[r²SCAN] Al₆CoRh₃Ru₂ (I4/mmm, tetragonal), neutral V_Rh defect (14-fold site), 24-atom cell, from the pure elements (remark: doubtful): defect formation energy = 2.75 eV
[OFR2] D019 Mg3Y (P63/mmc): density of states within about 0.4 eV of the Fermi level = 0.756 states/eV per atom
[DFT-LDA] AgIn₃Pt₂Y₃ (P6̄2m, hexagonal), (101̄0) face, 20.0 Å film (remark: doubtful: it includes the strain energy of another functional's geometry): surface energy = 1.63 J/m2
[rMS-RPBEl] CoPd, (0001) film, about 8 Å thick ({111} on the underlying cubic axes), with Pt for the outermost Pd: work function = 5.23 eV
[PBEsol+DMFT] Co₂IrPt (R3̄m, rhombohedral): largest lasting moment of a d shell in the paramagnet = 0.929 μB, largest instantaneous moment of a d shell = 1.691 μB, mass enhancement of the quasiparticles = 2.123
[r2SCAN-L] Ba3Sn2O7 (I4/mmm), Hf substituting for Sn, 1 in 4 (remark: doubtful: it includes the strain energy of another functional's geometry): substitution energy = -6.08 eV
[PET-MAD-S 1.6 (machine-learned potential)] Ga₄Pd₄Y₃ (Immm, orthorhombic): bulk modulus = 101 GPa
[r²SCAN] AlCo₈ (I4/mmm, tetragonal), (110) face, 10.5 Å film: work function = 4.36 eV
[GGA-PBEsol] Se₃TeZn₄ (Amm2, orthorhombic), Bi_Te defect, 1 in 4: substitution energy = 1.98 eV
[r2SCAN-L] Bi₂RuZr₆ (P31m, trigonal): density of states within about 0.4 eV of the Fermi level = 0.923 states/eV per atom
[GGA-PBEsol] YZn₆Zr₅ (Immm, orthorhombic): elastic Debye temperature = 299.1 K
[r²SCAN] Ga₆HfTi₅ (Immm, orthorhombic), (001) face, 6.0 Å film: work function = 4.06 eV
[TASK] B20 RuSi, Pt_Si defect, 1 in 16: theoretical gap between filled and empty levels = 0.000 eV
[r²SCAN] In₂O₃ (C2/m, monoclinic): volume = 13.3 Å³/atom; vs experiment: In2O3 (R-3c): volume 12.61 Å³/atom (diffraction)
[DFT-LDA] PdAu4Ag4 (I4/mmm), Li substituting for Ag, 1 in 12 (remark: doubtful: it includes the strain energy of another functional's geometry): substitution energy = -1.01 eV
[HSE12s] Cl₄IRb₅ (C2/m, monoclinic), (100) face, 13.6 Å film: ionization energy = 5.03 eV